Simulation summary

[DFT-r2SCAN] monoclinic YScC3N6 (#8): lattice parameter a = 13.93 angstrom, length of lattice vector b = 3.660 angstrom, lattice parameter c = 5.146 angstrom, density = 3.229 g cm⁻³, mean nearest-neighbor separation = 1.412 angstrom, angle β between the conventional lattice vectors a and c = 95.62 °
[r2SCAN+SOC] MnNi6Ga (P4/mmm), -2.4% uniaxial strain along [001]: net spin moment = 0.78 Bohr magnetons per atom
[AM05] orthorhombic Ag3BiO4 (#38): DOS within ~0.4 eV of E_F = 0.556 states/eV per atom
[DFT-r2SCAN] tetragonal Hf2Ge (#140), uniaxial strain ε = -1.5% along [110]: E_strained − E_unstrained = 3.088 meV per atom, stress along the uniaxial loading direction (positive for tension) = -3.465 GPa
[DFT-r2SCAN] orthorhombic Fe4Co3NiB4 (#38): DOS within ~0.4 eV of E_F = 0.546 states/eV per atom, spin polarisation in the vicinity of the Fermi level = -53.28 %, largest on-site spin moment = 2.537 μ_B
[DFT-r2SCAN] tetragonal Mg3Ag2P2Se (#123): calculated band gap = 0.00 eV
[PET-OMAD-S+D3(BJ) (machine-learned potential)] MgCd3Zn2Te6 (P3m1) (remark: without LO-TO splitting): highest Γ-point phonon frequency = 285 cm⁻¹
[DFT (LDA)] rhombohedral Zr3CrSe6 (#148): DOS within ~0.2 eV of E_F = 0.485 states/eV per atom, spin polarisation in the vicinity of the Fermi level = 3.26 %, largest on-site spin moment = 3.109 μ_B
[DFT-r2SCAN] trigonal NiPt3O8 (#164), (0001) plane strained biaxially by +2.25%: harmonic average of the effective mass of holes over crystal directions = 2.558 m0
[PET-MAD-S 1.6 (machine-learned potential)] rhombohedral AuVS2 (#166), at 20 GPa: cell volume per atom = 14.8 Å³ per atom [observed: AuVS2 (P63/mmc) at ambient pressure: volume 16.49 Å³/atom (diffraction)]
[DFT-PBEsol] tetragonal Np2Rh2Al (#127): E_f = -0.14 eV per atom
[PET-OMAD-S (machine-learned potential)] orthorhombic V5Ir (#65) (remark: without LO-TO splitting): highest Γ-point phonon frequency = 302 cm⁻¹
[DFT (LDA)] orthorhombic Ta3SnSi (#65) (remark: doubtful: it includes the strain energy of another functional's geometry): E_f = -0.15 eV per atom
[DFT-HSE06] monoclinic GeCu2O4 (#15), under biaxial strain of -1.5% in the (110) plane, other dimensions fixed: net spin moment = 0.00 Bohr magnetons per atom
[rVV10] triclinic As5P3 (#1), ordering with P1 symmetry, 58% of pairs unlike: energy difference ΔE with respect to the P1 arrangement having 75% dissimilar-atom pairs = -10.09 meV per atom
[MS-B86bl] cubic Sc6SnGeN (#216): cell volume per atom = 19.7 Å³ per atom